UCu2P2 [No. 164] / DFT-PBEsol / spin polarisation near the Fermi level 99.05 % / highest spin moment of any atom 1.716 μB [lab value: ordered moment 2 μB (for U)]
ordered In0.5Al0.5P0.5As0.5 [No. 156] / WC / heat of formation -0.34 eV atom⁻¹
Mn5CuGe2 [No. 38] / PBEsol+DMFT / largest local d moment surviving at long times in the paramagnet 3.245 μB / highest instantaneous on-site magnetic moment of the d electrons 3.470 μB
K2Sn2O5 [No. 12] / DFT-PBEsol / 50th-percentile optical transition energy 7.581 eV
PdSn4 [Ccce], +3% biaxial strain in the (001) plane, other dimensions held / DFT-PBEsol (remark: doubtful) / average DOS within approximately ±0.2 eV of the Fermi level 0.423 states/eV per atom / elastic strain energy 17.87 meV/atom
RuNi4Al5 [No. 123] / DFT-PBEsol / heat of formation -0.68 eV atom⁻¹
VCo3Ni2 [No. 12] / DFT-r2SCAN (remark: doubtful: it includes the strain energy of another functional's geometry) / heat of formation -0.03 eV atom⁻¹
IrCo2AgAl4 [R-3m] / DFT-HSE06 / computed VBM–CBM gap 0.00 eV
C6H4BCl3N2Se [No. 12], at 4.5 GPa / r2SCAN+D3(BJ) / cell volume per atom 11.7 Å^3/atom [lab value: C6H4BCl3N2Se (C2/m) at ambient pressure: volume 14.43 Å³/atom (296 K, diffraction)]
CsBH2F2 [No. 115], Pmm2 order with 67% unlike pairs / DFT-r2SCAN / directionally averaged hole effective mass (harmonic mean) 5.613 m0 / energy relative to the ordered Imm2 structure 4.035 meV/atom
IrAl8 [No. 139] / mBEEF / average DOS within approximately ±0.2 eV of the Fermi level 0.415 states/eV per atom
TaWS5 [No. 15], at 4.5 GPa / DFT-PBEsol / average DOS within approximately ±0.4 eV of the Fermi level 0.509 states/eV per atom
U2Ru3Al [No. 194] / DFT-r2SCAN / lowest zone-centre optic mode frequency (negative when imaginary) -52.12 cm-1
MgSc2SnO6 [No. 187] / r2SCAN0 / computed smallest direct gap 3.562 eV
Zr2NiPd [Pmc21] / mBEEF (remark: doubtful: it includes the strain energy of another functional's geometry) / heat of formation -0.62 eV atom⁻¹
Ru5Cu2Ni [No. 166] / MACE-MPA-0 (machine-learned potential) / cell volume per atom 13.1 Å^3/atom